[HSE12s] TaRu2In (Fm-3m, no. 225) (remark: doubtful): calculated Eg = 0.5 eV
[r2SCAN] CaMgS2 (P4/mmm, no. 123): directionally averaged hole effective mass (harmonic mean) = 0.495 m_0, energy difference ΔE with respect to the R-3m phase = 55.36 meV per atom
[HISS] Ca4TaNbN6 (C2, no. 5): calculated Eg = 2.4 eV
[PBEsol] In4GaAs2P3 (R3m, no. 160) (remark: without LO-TO splitting): highest optical phonon frequency at Γ = 347 cm-1
[r2SCAN] GePb2Si2C4Sn (P1, no. 1): softest optical mode frequency at q = 0 (negative if unstable) = 88.95 cm-1
[HSE06] PbCdSTe (R3m, no. 160): formation enthalpy = -0.5 eV per atom
[PBEsol] Ag2Se (P212121): ω_max(Γ) of the simulation cell = 186.1 cm-1
[BEEF-vdW] HfZrMoTe6 (P3m1, no. 156): formation enthalpy = -0.5 eV per atom
[SCAN+rVV10] AuInSn (P4_2/mmc, no. 131): V/N = 23 A^3/atom
[r2SCAN] CaCoAuGe2 (F222, no. 22): net spin moment = 0.3 μ_B/atom
[r2SCAN] HfTi2Cr (Immm, no. 71): formation enthalpy = 0.1 eV per atom
[SevenNet-l3i5 (machine-learned potential)] MgRuGa (Pmmm, no. 47): V/N = 20 A^3/atom
[PET-OMAD-S (machine-learned potential)] WPt2Cu (P4/mmm), -0.75% biaxial strain in the (100) plane: softest optical mode frequency at q = 0 (negative if unstable) = 100.5 cm-1
[GFN1-xTB (tight binding)] ordered InP0.2As0.8 (I-4m2, no. 119), -1.2% biaxial strain parallel to (001) (remark: without LO-TO splitting): highest optical phonon frequency at Γ = 342 cm-1
[r2SCAN] Mg2NH (R-3m) (remark: without LO-TO splitting): highest optical phonon frequency at Γ = 843 cm-1
[HSE06] Cu2GaBS4 (I-4, no. 82), +4.5% axial strain in the [100] direction: V/N = 17 A^3/atom
[LDA] WSTe (P3m1, no. 156): V/N = 20 A^3/atom
[r2SCAN] Cs2PtF4Cl2 (I4/mmm), -2% uniaxial strain along [001]: static dielectric constant κ = 6
[rev-vdW-DF2] ScGaAlN3 (Imm2, no. 44): calculated Eg = 1.7 eV
[PET-OMat-S (machine-learned potential)] Ca2Ni3Au (R-3m, no. 166): single-crystal elastic constant C44 = 40.43 GPa, Voigt-Reuss-Hill Poisson ratio ν_VRH = 0.309, polycrystalline longitudinal sound velocity = 4.463 km/s, polycrystalline shear wave velocity = 2.345 km/s, ΘD (elastic) = 304.5 K
[r2SCAN] Rb2NaP (P6_3/mmc, no. 194), +0.75% biaxial strain parallel to (0001) (remark: without LO-TO splitting): highest optical phonon frequency at Γ = 178 cm-1
[HSE06] In3BN4 (P-43m, no. 215), 9 GPa: V/N = 12 A^3/atom
[HSE06] double perovskite LiBa2ReO6 (Fm-3m): unit-cell edge length a = 8.118 Å, calculated density = 7.000 g/cc, average distance from each atom to its closest neighbor = 2.108 Å [expt.: a = 8.121 Å (single crystal, single-crystal diffraction)]
[AM05] Sr2Cu2ZnO2S2 (I4/mmm, no. 139): calculated min. direct gap = 1.143 eV
[PET-MAD-S 1.6 (machine-learned potential)] LaTiIr2Ga (I-4m2, no. 119) (remark: without LO-TO splitting): highest optical phonon frequency at Γ = 235 cm-1
[r2SCAN] ScPd2Ag (P4/mmm, no. 123), lattice fixed to that of ScPd2Cu: softest optical mode frequency at q = 0 (negative if unstable) = 148.7 cm-1, basal-plane ρe-ph at 300 K = 10.84 micro-ohm cm, phonon resistivity ρph parallel to c at T = 300 K = 11.33 micro-ohm cm, λep = 0.065, electron mean free path at 300 K = 54.85 nm
[PET-OMAD-S (machine-learned potential)] Zn4SeTe3 (Amm2) (remark: without LO-TO splitting): highest optical phonon frequency at Γ = 198 cm-1
[r2SCAN] VW2CN2 (C2, no. 5), 10 GPa: softest optical mode frequency at q = 0 (negative if unstable) = 228.5 cm-1
[r2SCAN] ZrPdAgSn (F-43m, no. 216): V/N = 19 A^3/atom
[r2SCAN+SOC] Ca2BiSb2 (Immm, no. 71): electronic DOS in a window of about ±0.2 eV centered on the Fermi energy = 0.366 states/eV per atom
[HSE06] AlMo5 (Cmmm, no. 65): formation enthalpy = -0.1 eV per atom
[r2SCAN] ordered MoAs0.5P0.5 (Pmc2_1, no. 26): λep = 0.506, electron mean free path at 300 K = 3.541 nm